Computed values

r²SCAN predicts that La4SnSb2 [I-42d] has a lattice parameter along the a axis of 9.762 Å and a cell parameter along the c axis of 9.768 Å.
PBEsol gives a hafnium-for-zirconium substitution (5-fold site) in N3Zr4 [P-1] (1 in every 16 substituted) a substitution energy of 0.08 eV.
r²SCAN predicts that the (100) surface of Mg2Zn2Al [P4/mbm] (6.6 Å film) (remark: doubtful) has a mean density of states in a window of roughly ±0.2 eV centred on EF of 0.393 states/eV per atom.
PET-OMat-S (machine-learned potential) gives MnFe2Ni [P4mm] a formation energy of 0.02 eV per atom.
LDA predicts that a (0 0 1) slab of vanadium monoboride [Pnma] (t_film = 8.5 Å) has a mean density of states in a window of roughly ±0.2 eV centred on EF of 0.667 states/eV per atom.
PET-OMat-S (machine-learned potential) predicts that As2FeRhSr [I-4m2] (remark: without LO-TO splitting) has a highest Γ-point phonon frequency of 266 cm⁻¹.
rev-vdW-DF2 gives As2Ge2Sr [R-3m] a formation energy of -0.45 eV per atom.
optB86b-vdW predicts that epsilon-indium monoselenide has a calculated maximum gap around the Fermi energy of 0.313 eV and a calculated energy separation between the highest filled and lowest empty states of 0.313 eV. Measurements on it find a band gap of 1.31 eV (4 K, near-band-edge photoluminescence peak).
HSE06 predicts that a palladium-for-copper substitution in BiCuSr [P63/mmc] (1 in every 8 substituted) has a substitution energy of -0.76 eV.
EAM (force field) predicts that Ni3W [Pm-3n] has a bulk modulus K of 187 GPa.
HSE06 gives a (010) film of Au5Cu (~8 Å thick ({11-20} of the parent hexagonal lattice), outermost Au replaced by Pd) a mean density of states in a window of roughly ±0.2 eV centred on EF of 0.274 states/eV per atom.
HISS gives BiLa6Sb3Te2 [P-1] a mean density of states in a window of roughly ±0.4 eV centred on EF of 0.298 states/eV per atom.